DFT results

Ti3NbCo4Cu2 in Amm2 by PET-OMat-S (machine-learned potential) → E_form -0.19 eV per atom
B11 TiAg in P4/nmm, Hf substituting for Ti, 1 in 16 by DFT-HSE06 → ΔE_sub 0.10 eV
AgCdCsTe2 in I-4m2 by DFT-r2SCAN → electron effective mass 0.19 m₀
CuNb5O6 in P4/mmm, far pair by DFT-PBEsol → density of electronic states g(E) within roughly 0.4 eV on either side of the Fermi level 0.325 states/eV per atom, energy of the pair relative to the two isolated defects -0.448 eV
InNi2SbTi2 in I-42d by DFT-r2SCAN → E_form -0.55 eV per atom
Al5Co2IrNi2 in C2/m by MACE-MPA-0 (machine-learned potential) → speed of sound (shear waves, polycrystal) 3.320 km s⁻¹, Debye temperature ΘD from the average sound velocity 478.8 K
ordered PdNiGe0.5Si0.5 in P4mm, Co_Ni center, 1 in 8 by DFT-r2SCAN → a 3.560 Å, c-axis lattice parameter 6.159 Å, doped-site bond distance d_avg, averaged over the 12 nearest neighbours 2.568 Å, relative change in mean atomic volume -0.163 %
CuTeY2, (010)-oriented film, about 11 Å thick (on the ordered crystal's own axes), with Se for the outermost Te by DFT-PBEsol → density of electronic states g(E) within roughly 0.2 eV on either side of the Fermi level 0.734 states/eV per atom
SrCuGe in P4/nmm, neutral Cu vacancy, 24-atom cell by DFT-PBEsol → density of electronic states g(E) within roughly 0.4 eV on either side of the Fermi level 0.558 states/eV per atom
Al6Fe in Cmcm, Pt_Fe center, 1 in 4 by WC → density of electronic states g(E) within roughly 0.4 eV on either side of the Fermi level 0.370 states/eV per atom
La3ZnAl3Si2 in P-62m, (10-10) surface, 18.7 Å film by HISS → calculated E_gap 0.00 eV
La2O5Zr in Cmcm, Ca_La center, 1 in 8 by DFT-HSE06 → calculated max. energy gap near EF 3.093 eV, calculated occupied-unoccupied gap 2.126 eV, net spin magnetic moment per cell 1 Bohr magnetons, maximum spin magnetic moment on a single atom 0.741 Bohr magnetons
AgCo2Sn4 in R-3m, (0001) surface, 9.0 Å film by DFT-r2SCAN → surface energy per unit area 0.92 J/m^2
chalcopyrite As2CdSi by r2SCAN+D3(BJ)-ATM → calculated max. energy gap near EF 1.172 eV, calculated occupied-unoccupied gap 1.172 eV; vs experiment: band gap = 1.55 eV
Hf2Rh2Au in P4/mbm by DFT-r2SCAN → V/N 17.6 Å³/atom
YFe2GeP in I4mm, (100) surface, 5.8 Å film by SOGGA (remark: doubtful) → work function φ 4.16 eV
Al6As10Ga9P3Te2 in P1, far pair by BEEF-vdW (remark: doubtful: it includes the strain energy of another functional's geometry) → energy of the pair relative to the two isolated defects 0.129 eV
Ca2Mg4Zn in R-3m, (0001) surface, 14.8 Å film by DFT (LDA) → surface energy per unit area 0.64 J/m^2
Cl6HgIr in C2, nanosheet, 1 layer by rev-vdW-DF2 (remark: doubtful: the average over energy may be far from the value at the Fermi level itself, and can even change the other way) → density of electronic states g(E) within roughly 0.2 eV on either side of the Fermi level 0.811 states/eV per atom
Zr2Ti3NbN6 in Pm, neutral Ti vacancy (site 3 of 3), 24-atom cell, from the pure elements by WC (remark: doubtful: it includes the strain energy of another functional's geometry) → defect formation enthalpy ΔHf 4.05 eV
As2Te5 in C2/m, neutral Va_Te center (2-fold site), 35-atom cell by HISS → density of electronic states g(E) within roughly 0.4 eV on either side of the Fermi level 0.190 states/eV per atom
O4TiW in P2_1, (0 0 1) surface, 10.1 Å film by HISS+SOC → IP 6.40 eV
LaCo in P21/m by PET-OMat-S (machine-learned potential) → V/N 22.7 Å³/atom
Ca3Ge4Mg4 in C2/m, Sb_Ge center (6-fold site), 1 in 12 by DFT-PBEsol → ΔE_sub -0.05 eV
GeNiV in P2_1/m, (0 1 0) surface, 6.1 Å film by DFT (LDA) (remark: doubtful: it includes the strain energy of another functional's geometry) → surface energy per unit area 2.45 J/m^2
ordered Hf0.2Ti0.8Te2 in P-3m1, S_Te center (site 5 of 5), 1 in 30 by optPBE-vdW → density of electronic states g(E) within roughly 0.4 eV on either side of the Fermi level 0.520 states/eV per atom
Pd3Se2 in R3, Br substituting for Se, 1 in 14 by r2SCAN+SOC (remark: doubtful: it includes the strain energy of another functional's geometry) → ΔE_sub 0.84 eV
CuSn4 in P4/nbm, (101) surface, 8.6 Å film by N12 (remark: doubtful: it includes the strain energy of another functional's geometry) → surface energy per unit area 0.51 J/m^2
CHf2N3Zr2 in P3m1, Sn_Zr center (next to 6 N), 1 in 8 by LAK → density of electronic states g(E) within roughly 0.4 eV on either side of the Fermi level 0.263 states/eV per atom
Ge2InPd7 in I4/mmm, (1 0 0) surface, 4.0 Å film by DFT-PBEsol → density of electronic states g(E) within roughly 0.2 eV on either side of the Fermi level 0.548 states/eV per atom
CuIrS2 in C2/m, (1 0 0) surface, 5.8 Å film by DFT-HSE06 (remark: doubtful: the cells may differ in a second way, such as a distortion that only some of them made, so their differences needn't come from the stated change) → calculated lowest direct bandgap 1.674 eV
Pb3SSeTe in P2_1/m by DFT-HSE06 → calculated lowest direct bandgap 1.476 eV